First-principles data

DFT-r2SCAN gives WC-type TaN (+2.4% biaxial strain in the (0001) plane) a cell volume per atom of 11 Å3/atom. In the lab, unstrained TaN (P-6m2) shows a volume of 10.78 Å³/atom (diffraction).

DFT-PBEsol predicts that fluorite-type CoSi2 (Fm-3m) (-0.5% biaxial strain in the (111) plane) has a calculated band gap of 0.0 eV.